LDA gives Ag2Cr3NbS8 (space group R-3m, no. 166) (uud spin arrangement) a largest atomic spin magnetic moment of 2.429 μB and a ΔE relative to the FM-initialised state of 25.88 meV per Cr atom.

HSEsol gives Y3Zn2Ga (space group P-3m1, no. 164) (+2.4% biaxial strain in (0001), no Poisson relaxation) a calculated band gap Eg of 0.00 eV.

HSE06 gives HfNiSi2 (space group Cmcm, no. 63) a formation enthalpy of -0.71 eV per atom.

HSE06 predicts that In3Al2Sb3As2 (space group Cm, no. 8) (under an applied pressure of 1 GPa) has a calculated direct band gap of 0.913 eV.

r2SCAN predicts that Rb3AlF6 (space group I4/mmm) has a volume of 18.0 A^3/atom.

Stillinger-Weber (force field) predicts that Cd3STe2 (space group Imm2, no. 44) (-2% biaxial strain parallel to (001)) has a volume of 30.0 A^3/atom.

r2SCAN+D3(BJ) gives C8H4N2Se2 (space group P2_1/c, no. 14) (under an applied pressure of 1 GPa) (remark: without LO-TO splitting) a highest phonon wavenumber at q = 0 (without LO–TO splitting) of 3221 cm⁻¹.

r2SCAN+D3(BJ) gives ScMo2AlIn3 (space group Cmmm, no. 65) (Cmmm-type order, 25% pairs of dissimilar atoms) (remark: doubtful: it includes the strain energy of another functional's geometry) a relative energy vs. Fmm2 ordering of -11.98 meV atom⁻¹.

r2SCAN+rVV10 gives C6H4N2Se (space group P21/c) a calculated band gap Eg of 3.48 eV.

PBEsol predicts that ScZrFeGe2 (space group C2/m, no. 12) has a Debye temperature (elastic) of 442.2 K.

optB88-vdW predicts that Au7AgPdSn3 (space group Imm2, no. 44) (remark: doubtful: it includes the strain energy of another functional's geometry) has a formation enthalpy of -0.10 eV per atom.

r2SCAN predicts that Zr7C3N4 (space group R-3m) (-0.5% uniaxial strain along [11-20]) has an average strain perpendicular to the loading direction of 0.107 %.

HSE06 predicts that CaAg2SnTe4 (space group I-42m) has an average electron effective mass of 0.20 m_0.

PBEsol gives Fe5Al4Si (space group P4/mmm) a net magnetic moment μ of 0.24 μB/atom.

HSE12s gives TaNb2W4Ti (space group R-3m, no. 166) a calculated band gap Eg of 0.00 eV.

r2SCAN gives V2MoO6 (space group P-31m, no. 162) (cell parameters taken from Nb2MoO6) a net magnetic moment μ of 0.44 μB/atom.

SevenNet-l3i5+D3(BJ) (machine-learned potential) gives ordered SnS0.5Se1.5 (space group C2/m, no. 12) (C2/m-type order, 39% pairs of dissimilar atoms) a relative energy vs. the Cm ordering with 50% heteroatomic pairs of -2.089 meV atom⁻¹.

PBEsol gives Cd4HgZnTe6 (space group P3m1, no. 156) (uniaxial strain ε = +3% along [0001]) a volume of 33.7 A^3/atom.

Measurements on NbO2 (tetragonal, I41/a) find a bulk modulus of 235.8 GPa (298 K, adiabatic, Hill average from single-crystal constants, ultrasonic pulse). HSE06 predicts that NbO2 (space group I41/amd) has a bulk modulus K of 214 GPa.

PBEsol predicts that Sr2AuSbO6 (space group C2/m) (on the lattice of Sr2AuBiO6) has a hole conductivity effective mass (directional harmonic mean) of 3.349 m_0, an isotropic shear modulus μ (Hill approximation) of 36.32 GPa, a Young's modulus (Voigt–Reuss–Hill average) of 95.90 GPa, a ν_VRH of 0.320 and a longitudinal sound velocity vl (polycrystalline) of 4.593 km/s.

PET-MAD-S 1.6 (machine-learned potential) gives 4H-zinc sulfide (+1% biaxial strain in (11-20), no Poisson relaxation) an elastic strain energy of 2.141 meV atom⁻¹ and a mean biaxial stress (tension positive) of 1.705 GPa.

GFN1-xTB (tight binding) predicts that ordered In0.5Ga0.5P (space group P3m1, no. 156) (-3% biaxial strain parallel to (0001)) has a volume of 23.1 A^3/atom.

LDA gives Pt2IrNiSi4 (space group Pm, no. 6) a DOS within ~0.2 eV of EF of 0.250 states/eV per atom.

In the lab, Na2CuF4 (P21/c) shows a = 3.267 Å (single crystal, single-crystal X-ray diffraction, on the paper's own axes). r2SCAN gives Na2CuF4 (space group P2_1/c, no. 14) an a-axis length of 3.260 Å, a lattice parameter b of 9.168 Å, a c-axis length of 5.580 Å, a density of 3.698 g/cc, a mean NN distance of 2.015 Å and a β (conventional cell) of 92.26 deg.

r2SCAN predicts that La3RhTe2 (space group I4/mmm, no. 139) has a volume of 32.4 A^3/atom.

TASK gives CsSrCO3F (space group P-6m2, no. 187) (-3% biaxial strain parallel to (11-20)) an average electron effective mass of 1.39 m_0.

PBEsol predicts that titanium(IV) nitride (space group Pnma, no. 62) (cell parameters taken from Zr3N4) has a mean NN distance of 1.960 Å and a d_avg (Ti site to first-shell neighbours) of 2.275 Å.

r2SCAN predicts that RePd5Sn (space group P4/mmm, no. 123) has a density of 11.94 g/cc, a mean NN distance of 2.735 Å, a c-axis length of 7.700 Å and a Sn-site bond length averaged over the 8 nearest neighbours of 2.734 Å.

rVV10 predicts that C18H10Br2N2O4 (space group P2_1/c, no. 14) (under an applied pressure of 0.5 GPa) (remark: doubtful: the cell's symmetry or starting geometry may have kept it from a lower structure) has a calculated band gap Eg of 0.00 eV.

As measured, AlGaO3 (alloy, R-3c) has a band gap of 6.45 eV (film, XPS energy-loss onset). PBEsol predicts that AlGaO3 (space group C2/c) (-0.8% biaxial strain in the (001) plane) has a calculated direct band gap of 3.184 eV.

mBEEF predicts that Ti4CoAg (space group P4/mmm) has a volume of 15.6 A^3/atom.

PBEsol predicts that Cd2Ge3O8 (space group C2/m, no. 12) has an average electron effective mass of 0.23 m_0.